{"compound": "LaOSi", "space_group": "R-3m, #166", "method": "r2SCAN", "crystallographic density Dx [g/cm³]": 5.022, "average nearest-neighbor distance ⟨dNN⟩ [angstrom]": 2.407, "a-axis length [angstrom]": 3.965, "lattice parameter c [angstrom]": 26.67, "mean distance d_avg of the 4 nearest atoms from the La site [angstrom]": 2.403}
{"compound": "Ba3Bi4Cu2Mg2", "space_group": "P-3m1, #164", "method": "PBEsol", "softest optical mode frequency at q = 0 (negative if unstable) [1/cm]": 33.96}
{"compound": "BrF6K", "space_group": "R-3m, #166", "method": "SevenNet-l3i5+D3(BJ) (machine-learned potential)", "formation energy from the elements [eV/atom]": -1.7}
{"compound": "ZrO2", "space_group": "Pca21", "method": "LDA", "calculated smallest direct gap [eV]": 3.933, "experiment": "ZrO2 (monoclinic, P21/c): smallest direct gap 5.3 eV (electron energy loss spectroscopy)"}
{"compound": "TiRhCu2", "space_group": "I4/mmm", "system": "+1.5% uniaxial strain along [100]", "method": "PBEsol", "average volume per atom [Å³/atom]": 13}
{"compound": "Co2Mn3Ni2Pt", "space_group": "Fmm2, #42", "system": "+2.4% (001) biaxial strain", "method": "PBEsol", "remark": "doubtful", "average volume per atom [Å³/atom]": 12}
{"compound": "P2ScTa", "space_group": "P4/mmm, #123", "system": "constrained to the ScZrP2 lattice", "method": "HSE06", "calculated energy band gap [eV]": 0.0}
{"compound": "Hg3S2Se2Zn", "space_group": "Cmm2, #35", "system": "uniaxial strain ∥ [100]: -3%", "method": "HSE06", "calculated smallest direct gap [eV]": 0.579}
{"compound": "C10H6F6N2O2", "space_group": "P-1", "method": "mTASK", "calculated smallest direct gap [eV]": 4.169}
{"compound": "As2CuLuMg", "space_group": "P3m1, #156", "method": "PET-MAD-S 1.6 (machine-learned potential)", "elastic tensor component C44 [GPa]": 41.16, "Poisson's ratio (Voigt–Reuss–Hill average)": 0.226, "longitudinal wave velocity of the polycrystalline aggregate [km s⁻¹]": 4.267, "aggregate shear-wave velocity VS [km s⁻¹]": 2.540, "Debye temperature (elastic) [K]": 309.2}
{"compound": "Lu3Si2Zn4", "space_group": "P-62m, #189", "method": "PET-OMAD-S (machine-learned potential)", "elastic tensor component C44 [GPa]": 76.58, "Poisson's ratio (Voigt–Reuss–Hill average)": 0.241, "longitudinal wave velocity of the polycrystalline aggregate [km s⁻¹]": 4.349, "aggregate shear-wave velocity VS [km s⁻¹]": 2.541, "Debye temperature (elastic) [K]": 323.6}
{"compound": "double perovskite La2LiO6Ru", "method": "HSE06", "total magnetic moment per atom [μB/atom]": 0.3}
{"compound": "C2N2O2Sn", "space_group": "P-1, #2", "method": "HSE06", "remark": "doubtful: it includes the strain energy of another functional's geometry", "formation energy from the elements [eV/atom]": -0.5}
{"compound": "NaNbO3", "space_group": "P4mm, #99", "method": "HSE06", "average volume per atom [Å³/atom]": 12, "experiment": "NaNbO3 (Pbcm): volume 11.89 Å³/atom (diffraction)"}
{"compound": "Cu2HgS2SeSiTe", "space_group": "P1, #1", "system": "-1.5% (001) biaxial strain", "method": "HSE06", "average volume per atom [Å³/atom]": 22}
{"compound": "CrNi3", "space_group": "Pmmm", "system": "+1.5% biaxial strain in the (001) plane, other dimensions held", "method": "PET-OMat-S (machine-learned potential)", "strain energy [meV/atom]": 7.366, "mean biaxial stress (tension positive) [GPa]": 7.031}
{"compound": "AgCu2GaS4", "space_group": "Pmn21, #31", "method": "PBEsol+DMFT", "calculated energy band gap [eV]": 0.0}
{"compound": "Cd2Hg4S3Se3", "space_group": "P1, #1", "system": "-1% (010) biaxial strain", "method": "PBEsol", "calculated energy band gap [eV]": 0.0}
{"compound": "As4Hf4IrRh3", "space_group": "P-43m, #215", "method": "LDA", "electron effective mass [m₀]": 0.13}
{"compound": "Cu7O12Sc", "space_group": "Im-3, #204", "system": "-1.5% (110) biaxial strain", "method": "r2SCAN", "average volume per atom [Å³/atom]": 9}
{"compound": "Fe2P-type Pd2Si", "system": "-3% (11-20) biaxial strain", "method": "PBEsol", "DOS near EF (about ±0.2 eV) [states/eV per atom]": 0.198, "strain energy [meV/atom]": 14.09, "mean biaxial stress (tension positive) [GPa]": -5.383}
{"compound": "K2TaBr6", "space_group": "Fm-3m", "system": "+2.4% uniaxial strain along [110], other dimensions held", "method": "HSE06", "calculated energy band gap [eV]": 0.0}
{"compound": "CGaOY", "space_group": "R-3m, #166", "method": "SevenNet-0 (machine-learned potential)", "average volume per atom [Å³/atom]": 14}
{"compound": "MoTaV", "space_group": "Imma, #74", "method": "HSE06", "DOS near EF (about ±0.2 eV) [states/eV per atom]": 0.363}
{"compound": "Cs2CaZn2Te4", "space_group": "C2/m", "method": "PBEsol", "average volume per atom [Å³/atom]": 34}
{"compound": "Cl2Mg2Te", "space_group": "P-3m1, #164", "method": "rev-vdW-DF2", "mh* (harmonic average over directions) [m₀]": 0.364, "Hill shear modulus [GPa]": 16.73, "E_VRH [GPa]": 41.76, "elastic tensor component C11 [GPa]": 75.46, "elastic tensor component C12 [GPa]": 21.05}
{"compound": "chalcopyrite GeMgP2", "system": "+1% (001) biaxial strain", "method": "HSE06", "electron effective mass [m₀]": 0.35}
{"compound": "Hg2SeSn2Te3", "space_group": "I4/mmm, #139", "method": "PET-OMAD-S (machine-learned potential)", "formation energy from the elements [eV/atom]": -0.2}
{"compound": "GeTi4C4Sn", "space_group": "I-4", "method": "MGGAC", "remark": "doubtful", "electron effective mass [m₀]": 1.45}
{"compound": "AgAlZr", "space_group": "P-62m, #189", "method": "OFR2", "average volume per atom [Å³/atom]": 18}
{"compound": "CoRu2Sb", "space_group": "Fm-3m, #225", "method": "WC", "total magnetic moment per atom [μB/atom]": 0.7}
{"compound": "N2WZn", "space_group": "P63/mmc, #194", "method": "HSE06", "elastic tensor component C13 [GPa]": 130.8, "elastic tensor component C33 [GPa]": 532.1, "elastic tensor component C44 [GPa]": 72.88, "Poisson's ratio (Voigt–Reuss–Hill average)": 0.302, "longitudinal wave velocity of the polycrystalline aggregate [km s⁻¹]": 6.372, "aggregate shear-wave velocity VS [km s⁻¹]": 3.395}